Calculated properties

ordered Sn$_{0.5}$Ge$_{0.5}$ in P6$_3$mc, no. 186
functional: PBEsol
bulk modulus: 53 GPa

Fe$_2$PtNi$_2$ in I4mm, no. 107
functional: PET-OMat-S (machine-learned potential)
elastic constant C44: 112.3 GPa
Poisson's ratio (Hill average): 0.303
longitudinal speed of sound in a polycrystal: 5.157 km/s
transverse speed of sound in a polycrystal: 2.740 km/s
elastic Debye temperature: 395.0 K

IrMoO5 in Amm2
functional: PET-OMat-S (machine-learned potential)
bulk modulus: 179 GPa

B27 TiSi, (001) plane strained biaxially by +2.4%
functional: PET-OMat-S (machine-learned potential)
energy relative to the unstrained cell: 15.72 meV/atom
mean in-plane stress, positive in tension: 6.736 GPa

SnGe7 in R3m, +3% biaxial strain in the (0001) plane
functional: PBEsol
strain normal to the (0001) plane: -1.293 %

SnSi$_4$CGe$_4$ in Cm, no. 8, (001) plane strained biaxially by +1.6%
functional: PET-MAD-S 1.6 (machine-learned potential)
volume: 20.2 Å³ per atom

CdCo$_4$O$_5$ in Cm, no. 8
functional: PBE
theoretical band gap: 0.00 eV

Hf$_2$BO in R$\bar{3}$m, no. 166
functional: LDA
volume: 12.3 Å³ per atom

CoGa$_3$ in P4$_2$/mnm, no. 136, [100] axis strained uniaxially by +2%
functional: PBE
volume: 16.1 Å³ per atom
experimental value: unstrained CoGa3 (P42/mnm): volume = 15.64 Å³/atom (diffraction)

CaHBO3 in P21/c, +1% biaxial strain in the (001) plane
functional: PBE
remark: doubtful
hole mass (harmonic mean over directions): 2.977 m_e

InF in Fm$\bar{3}$m, no. 225
functional: r2SCAN
mean electron effective mass: 0.17 electron masses

Ga$_5$AlAs$_6$ in P3m1, no. 156, (0001) plane strained biaxially by +2.4%
functional: PBEsol
strain normal to the (0001) plane: -1.091 %

MoO$_3$-II, ε = +1.6% along [010], all other strain components zero
functional: r²SCAN+rVV10
lowest optical phonon at the zone centre (negative if imaginary): 99.52 cm⁻¹

ordered InGa$_{0.5}$Al$_{0.5}$S$_3$ in Cm, no. 8, (010) plane strained biaxially by +3%
functional: PET-MAD-S 1.6 (machine-learned potential)
volume: 23.5 Å³ per atom

ZnSe
functional: PBE
remark: doubtful
mean electronic relative permittivity: 7.485
long-wavelength refractive index (mean over directions): 2.736
experimental value: electronic permittivity = 5.9 (cubic), refractive index = 2.66 (zincblende, wavelength within 546-633 nm)

Nb$_2$CuAl in Pmmm, no. 47, (001) plane strained biaxially by +2%
functional: PBEsol
density of states within about 0.2 eV of the Fermi level: 0.685 states/eV per atom
mean Fermi velocity: 3.722 10⁵ m/s
mean in-plane stress, positive in tension: 4.499 GPa

PbSi2S in Cm
functional: LDA
density of states within about 0.4 eV of the Fermi level: 0.258 states/eV per atom
shear modulus (Hill average): 14.58 GPa
Young's modulus (Hill average): 36.14 GPa

PdTe$_2$ in P$\bar{3}$m1, no. 164
functional: LDA
density of states within about 0.2 eV of the Fermi level: 0.477 states/eV per atom

MnFePtNi5 in Imma
functional: PBE
density of states within about 0.4 eV of the Fermi level: 0.720 states/eV per atom
spin polarisation near the Fermi level: -26.15 %
largest spin moment on one atom: 3.633 μB

Y$_2$GeSiO$_7$ in Cm, no. 8, ε = +2% along [001], all other strain components zero
functional: HSE06@PBE
theoretical smallest direct gap: 6.274 eV

ordered In$_{0.25}$Ga$_{0.75}$Se$_{0.75}$S$_{0.25}$ in P3m1, no. 156
functional: MACE-MPA-0+D3(BJ) (machine-learned potential)
volume: 25.4 Å³ per atom

Al$_2$PBr in R$\bar{3}$m, no. 166, at 1.5 GPa
functional: LDA
density of states within about 0.2 eV of the Fermi level: 0.433 states/eV per atom

ordered In$_{0.5}$Ga$_{0.5}$Se in P$\bar{6}$m2, no. 187
functional: revPBE+D3(BJ)
volume: 26.5 Å³ per atom

ZrSiC$_2$ in P3m1, no. 156
functional: r2SCAN
theoretical smallest direct gap: 0.535 eV